In the lab, SmB3O6 (C2/c) shows a volume of 10.00 Å³/atom (diffraction). Calculations on SmB3O6 (samarium metaborate) in C2 with DFT (r2SCAN) yield a volume per atom of 11 Å^3/atom. Measurements on Tl2Hg3S4 (C2/c) find a volume of 25.07 Å³/atom (293 K, diffraction). With r²SCAN+rVV10, we obtain for thallium mercury sulfide (Tl2Hg3S4) in C2/c a volume per atom of 25 Å^3/atom. Calculations on FeB-type YCu in Pnma with DFT (r2SCAN) yield a volume per atom of 21 Å^3/atom. Calculations on potassium indium phosphide (K3InP2) in Ibam with HSEsol yield a volume per atom of 31 Å^3/atom. With DFT (r2SCAN), we obtain for rhodium germanide (Rh7Ge) in P-6m2 a volume per atom of 14 Å^3/atom. With DFT (r2SCAN), we obtain for lanthanum silver silicide (La3Ag4Si4) in Immm a volume per atom of 22 Å^3/atom. Calculations on Mg3PoSe2 in I-4m2 with r²SCAN+rVV10 yield a volume per atom of 29 Å^3/atom. Calculations on Cu5Mn4O8 in C2/m with DFT (r2SCAN) yield a volume per atom of 13 Å^3/atom. As measured, NaHF2 (R-3m) has a volume of 11.98 Å³/atom (diffraction). Calculations on NaHF2 (sodium hydrogen fluoride) in R-3m with DFT (r2SCAN) yield a volume per atom of 12 Å^3/atom. Calculations on Co2MnIn in Fm-3m with DFT (r2SCAN) yield a volume per atom of 14 Å^3/atom. With DFT (r2SCAN), we obtain for zirconium iridium phosphide (ZrIrP) in P-62m a volume per atom of 15 Å^3/atom. With r²SCAN+U, we obtain for Ba5V5O14 in P-3m1 a volume per atom of 15 Å^3/atom.